Simulation summary

Within r²SCAN+SOC, TiVMo2N2 [Imm2] is found to have a volume of 11.4 Å³/atom.
Ti2PdAl8 [P4/mmm] was studied in EAM (force field) (remark: doubtful: it relaxed to a cell whose proportions differ from the given one's by over 8%), where its volume equals 17.6 Å³/atom.
WRh2Al [P4/mmm] was studied in PET-OMAD-S (machine-learned potential), where its volume equals 13.8 Å³/atom.
InHCl [I4/mmm] was studied in WC, where its volume equals 23.9 Å³/atom.
Within DFT-LDA, NbCo4Al [F-43m] (-1.5% uniaxial strain along [001]) is found to have a volume of 11.4 Å³/atom.
In experiments on unstrained Ag2ZnSiO4 (Pc), the volume is 12.98 Å³/atom (diffraction). Ag2ZnSiO4 [Pc] (-3% biaxial strain in the (001) plane) was studied in DFT (PBEsol), where its volume equals 12.5 Å³/atom.
Within HSE06 hybrid DFT, ordered CdS0.5Se0.5 [I4_1/amd] is found to have a volume of 21.6 Å³/atom.
Measurements on AgIn2 (I4/mcm) find a volume of 22.17 Å³/atom (diffraction). AgIn2 [P4/mmm] was studied in LAK, where its volume equals 25.5 Å³/atom.